- SnCuAu2 in #160, (10-10)-plane biaxial strain: -1.5%: vdW-DF-cx (remark: doubtful) E_strained − E_unstrained 1.312 meV/atom
- 4H-SiC in P63mc, +1.6% uniaxial strain along [11-20]: GFN1-xTB (tight binding) atomic volume 11.4 Å³/atom [experimental value: unstrained SiC (R3m): volume = 10.35 Å³/atom (diffraction)]
- Pb5SnS2Te4 in #8: DFT (PBEsol) formation enthalpy -0.39 eV atom⁻¹
- Zr6PdSb in Pm-3: hybrid DFT (HSE06) density of states within about 0.2 eV of the Fermi energy 0.624 states/eV per atom
- AuPdRhZr in #47: PET-OMat-S (machine-learned potential) formation enthalpy -0.73 eV atom⁻¹
- TaNbW2 in Fm-3m: HISS frequency of the lowest Γ-point optical mode (negative values denote imaginary frequencies) 160.3 cm^-1
- TaYAs in #139, (001)-plane biaxial strain: +1.5%: r2SCAN+SOC atomic volume 20.8 Å³/atom
- Sn2Cd2S3Te in #38: hybrid DFT (HSE06) calculated bandgap 0.00 eV
- BiSe2 in #72: AM05 density of states within about 0.4 eV of the Fermi energy 0.278 states/eV per atom
- Li7O2Cl3 in I4/mmm: hybrid DFT (HSE06) calculated minimum direct band gap 6.813 eV
- PdIn3Zn4 in P4/mmm: HISS (remark: without LO-TO splitting) highest optical phonon frequency at Γ 174 cm^-1
- GaAu2MgBa in #119: DFT (PBEsol) density of states within about 0.2 eV of the Fermi energy 0.533 states/eV per atom, Hill-averaged shear modulus G_H 17.97 GPa, Hill Young's modulus E_H 49.12 GPa, second-order elastic constant C11 83.61 GPa, second-order elastic constant C12 48.02 GPa, second-order elastic constant C13 52.85 GPa
- Sr2Hg2PAs in P-6m2: DFT (PBEsol) density of states within about 0.2 eV of the Fermi energy 0.450 states/eV per atom, second-order elastic constant C11 48.15 GPa, second-order elastic constant C12 88.90 GPa, second-order elastic constant C13 23.57 GPa, second-order elastic constant C33 49.82 GPa, second-order elastic constant C44 25.18 GPa
- CuW2Ta2 in #12: DFT (PBEsol) compression modulus 228 GPa
- Al2In3Sb3As2 in #160, under 1.5 GPa pressure: hybrid DFT (HSE06) atomic volume 29.2 Å³/atom
- WAg5 in R32: SevenNet-0 (machine-learned potential) Hill-averaged shear modulus G_H 28.24 GPa, Hill Young's modulus E_H 77.94 GPa, second-order elastic constant C11 143.8 GPa, second-order elastic constant C12 95.89 GPa, second-order elastic constant C13 84.55 GPa, second-order elastic constant C33 157.4 GPa
- Ga3InN4 in #38, (001)-plane biaxial strain: +2%: PBEsol on HSE06 bands with spin–orbit coupling μ_n (directional avg., T = 300 K) 2414 cm2/V·s, electron mobility at 300 K averaged over directions in the strained plane 2423 cm2/V·s, out-of-plane electron mobility at 300 K under in-plane strain 2396 cm2/V·s, Tr(μ_h)/3 at T = 300 K 61.81 cm2/V·s, mean in-plane hole mobility at 300 K (plane of strain) 58.73 cm2/V·s, hole drift mobility perpendicular to the plane of strain (T = 300 K) 67.96 cm2/V·s
- Cs2GaCl5 in I4mm: r2SCAN+D4 electron effective mass 0.69 m0
- MgTaPd6 in P4/mmm: DFT (r2SCAN) phonon contribution to the basal-plane electrical resistivity at 300 K 11.06 μΩ cm, ρ_ph(300 K) along c 28.09 μΩ cm, electron-phonon interaction constant lambda 0.183, mean free path of electrons at 300 K 22.10 nm
- Cd2PbRb2Se4 in #12: DFT (PBEsol) atomic volume 30.4 Å³/atom
- InGaTe2 in I4/mcm, -1.5% uniaxial strain along [100], other dimensions held: MACE-MPA-0 (machine-learned potential) (remark: without LO-TO splitting) highest optical phonon frequency at Γ 210 cm^-1
- Al2NiPt in #119: MS-PBEl formation enthalpy -0.84 eV atom⁻¹
- YNiGe in P4/nmm: DFT (LDA) (remark: doubtful: it includes the strain energy of another functional's geometry) formation enthalpy -0.81 eV atom⁻¹
- Rb2SeSO5 in P1: DFT (PBEsol) (remark: without LO-TO splitting) highest optical phonon frequency at Γ 1083 cm^-1